Calculated properties

At the DFT-LDA level, columbite calcium metaniobate (biaxially strained by +0.75% in the (001) plane) shows a largest O–ligand distance in the first coordination shell of 2.057 Å and a perpendicular strain ε_⊥ along the (001) normal of -0.554 %.

According to optB88-vdW, ordered Zr₀.₅Ti₀.₅S₂ [P-3m1] has a calculated E_g^dir of 0.370 eV.

At the DFT (PBE) level, Fe2Co2N [P4/mmm] shows a lattice constant a of 3.784 Å, a unit cell dimension c of 3.683 Å, a density of 7.669 g cm⁻³, a mean nearest-neighbour (NN) spacing of 2.021 Å, a shortest center-to-vertex distance in the Co coordination polyhedron of 1.842 Å and a largest Co–ligand distance in the first coordination shell of 2.676 Å.

At the SevenNet-l3i5 (machine-learned potential) level, MgCd₂Hg₃Se₆ (magnesium cadmium mercury selenide) [P3m1] (remark: without LO-TO splitting) shows a top zone-centre optical mode of 259 cm-1.

At the PET-OMat-S (machine-learned potential) level, CuMnSb (copper manganese antimonide) [I-4m2] (uniaxial strain ∥ [100]: -4.5%, transverse dimensions constant) shows an elastic strain energy of 14.73 meV/atom and a uniaxial stress (+ tensile, − compressive) of -5.656 GPa.

At the DFT-LDA level, sinoite (disilicon dinitride oxide) (biaxially strained by -4.5% in the (010) plane) shows a calculated electronic band gap of 5.78 eV.

At the DFT-LDA level, WO3 [P4/nmm] (-1% biaxial strain in the (001) plane) shows an elastic strain energy of 4.664 meV/atom and an average in-plane normal stress (+ tensile, − compressive) of -4.833 GPa.

In experiments on Sb (Pm-3m), the volume is 31.55 Å³/atom (diffraction). At the PET-MAD-S 1.6 (machine-learned potential) level, Sb (elemental antimony) [Pm-3m] (initialized in the P21/m phase) shows a V/N of 29.3 Å³ per atom.

At the DFT (PBE) level, ordered K₀.₅Na₀.₅Co₂Se₂ [C2/m] (biaxially strained by +1.5% in the (001) plane) shows a net magnetization of 0.43 μB/atom.

When KI (Fm-3m) is measured, the electronic permittivity is 2.62 and the refractive index is 1.677 (cubic, at 589 nm, 298 K). At the DFT (PBEsol) level, B1 potassium iodide shows a mean high-frequency relative permittivity of 2.949, a directionally averaged long-wavelength refractive index of 1.717 and a birefringence (n_e − n_o) of 0.000.

At the DFT (PBEsol) level, ordered Mn₂In₀.₅Al₀.₅B₂ [Cmmm] (remark: doubtful: it relaxed to a cell whose proportions differ from the given one's by over 8%) shows a V/N of 9.6 Å³ per atom.

At the BLYP level, LaBiGa₂O₆ (lanthanum bismuth gallium oxide) [R3] shows an electron effective mass m* of 0.75 mₑ.

At the DFT-LDA level, cubic perovskite strontium titanium trioxide ((111) in-plane biaxial strain of -3%, no out-of-plane cell relaxation) shows an elastic strain energy of 34.12 meV/atom and an average in-plane normal stress (+ tensile, − compressive) of -16.70 GPa.

According to DFT (PBEsol), GaNbC₂ (gallium niobium carbide) [P6₃mc] (biaxially strained by -1.5% in the (11-20) plane) has an elastic strain energy of 4.368 meV/atom and an average in-plane normal stress (+ tensile, − compressive) of -3.050 GPa.

As measured, Hf5CuSn3 (P63/mcm) at ambient pressure has a = 8.51 Å (X-ray powder diffraction). At the DFT (PBEsol) level, Hf₅CuSn₃ intermetallic [P6₃/mcm] (P = 4 GPa) shows a lattice constant a of 8.406 Å, a unit cell dimension c of 5.690 Å, a density of 12.51 g cm⁻³, a mean nearest-neighbour (NN) spacing of 2.760 Å, a shortest center-to-vertex distance in the Hf coordination polyhedron of 2.631 Å and a largest Hf–ligand distance in the first coordination shell of 3.028 Å.

At the LAK level, CoNiCu2 [R-3m] shows a net magnetization of 0.63 μB/atom.

According to SCAN, YRuBi intermetallic [F-43m] has an electronic DOS in a window of about ±0.2 eV centered on the Fermi energy of 1.209 states/eV per atom, a mean Fermi velocity ⟨v_F⟩ of 3.478 10⁵ m/s, an arithmetic mean of the Voigt and Reuss shear moduli of 37.29 GPa, a VRH-averaged elastic modulus E of 99.52 GPa, a C11 of 169.8 GPa and a C12 of 65.27 GPa.

According to DFT-LDA, TaTiC₂ (tantalum titanium carbide) [P4/mmm] (uniaxial strain ∥ [100]: +2.4%, transverse dimensions constant) has an electronic DOS in a window of about ±0.2 eV centered on the Fermi energy of 0.305 states/eV per atom and a mean Fermi velocity ⟨v_F⟩ of 6.800 10⁵ m/s.

At the PET-OMat-S (machine-learned potential) level, LaYH6O6 [P-6] (+2.4% biaxial strain in the (0001) plane) shows an elastic strain energy of 2.884 meV/atom and an average in-plane normal stress (+ tensile, − compressive) of 1.887 GPa.

According to DFT (PBE), Fe₃Ni₃Si₂ (iron nickel silicide) [Pmmm] (biaxially strained by -1% in the (100) plane) has a V/N of 11.1 Å³ per atom.

Experimentally, SiC (P63mc) has an electronic permittivity of 6.7 (6H, 300 K), a refractive index of 2.67 (α, 6H) and a size of the birefringence of 0.043 (6-layer polytype, at 589 nm, Thibault's sodium-light value). According to DFT (PBE), 6H-carborundum has a lowest optical phonon frequency at Γ (imaginary shown as negative) of 140.9 cm-1, a mean high-frequency relative permittivity of 7.113, a directionally averaged long-wavelength refractive index of 2.667 and a birefringence (n_e − n_o) of 0.045.

At the optB88-vdW level, 1T-hafnium(IV) selenide (biaxially strained by -1.6% in the (0001) plane) (remark: without LO-TO splitting) shows a top zone-centre optical mode of 228 cm-1.

At the r2SCAN meta-GGA level, KLaHf2O6 [I-42m] (remark: doubtful) shows a ΔE_f of -3.63 eV per atom.

At the r²SCAN+D3(BJ) level, InI (indium monoiodide) [Cmcm] (uniaxial strain ∥ [010]: +1.6%, transverse dimensions constant) shows a direction-averaged hole mass m_h (harmonic mean) of 0.287 mₑ.